PET-MAD-S 1.6 (machine-learned potential) run on As1 Ga1 P1 Sb1 (Pm) (remark: without LO-TO splitting) finished: top zone-centre optical mode = 346 cm^-1
EAM (force field) run on Co6PtNi (P-6m2) (remark: without LO-TO splitting) finished: top zone-centre optical mode = 311 cm^-1
SCAN run on ordered In0.5Al0.5Sb (P-4m2), +4.5% shear, axes [001] and [110] (remark: without LO-TO splitting) finished: top zone-centre optical mode = 321 cm^-1
PW91 run on Al1 As1 Ga1 Sb1 (P3m1), +5.4% shear, axes [1-100] and [0001] (remark: without LO-TO splitting) finished: top zone-centre optical mode = 341 cm^-1
DFT (PBE) run on ordered W0.5Mo0.5Se2, 2D slab (remark: without LO-TO splitting) finished: top zone-centre optical mode = 331 cm^-1
SevenNet-l3i5 (machine-learned potential) run on Hg1 O3 Pb1 (R32) (remark: without LO-TO splitting) finished: top zone-centre optical mode = 500 cm^-1
MACE-MPA-0 (machine-learned potential) run on Na2 Re1 Se4 (P-62m) (remark: doubtful: it relaxed to a cell whose proportions differ from the given one's by over 8%; without LO-TO splitting) finished: top zone-centre optical mode = 213 cm^-1
DFT (PBE) run on Hg2SeTe (P3m1) (remark: without LO-TO splitting) finished: top zone-centre optical mode = 147 cm^-1
r2SCAN meta-GGA run on Ag1 Cu2 Sb1 (F-43m), under 4 GPa pressure (remark: without LO-TO splitting) finished: top zone-centre optical mode = 133 cm^-1
MACE-MPA-0 (machine-learned potential) run on Al2 Ru2 Ti1 W1 (Imm2) (remark: without LO-TO splitting) finished: top zone-centre optical mode = 433 cm^-1
DFT (PBEsol) run on zirconium orthosilicate (ZrSiO4) (F-43m), at the lattice parameters of TiSiO4 (remark: without LO-TO splitting) finished: top zone-centre optical mode = 1256 cm^-1 [expt.: unstrained ZrSiO4 (zircon, tetragonal, I41/amd): highest zone-centre phonon = 1008 cm⁻¹ (Raman spectroscopy)]
DFT (PBEsol) run on Mg2 S3 Se1 Zn2 (P3m1), biaxially strained by +1.6% in the (0001) plane, cell otherwise fixed (remark: without LO-TO splitting) finished: top zone-centre optical mode = 362 cm^-1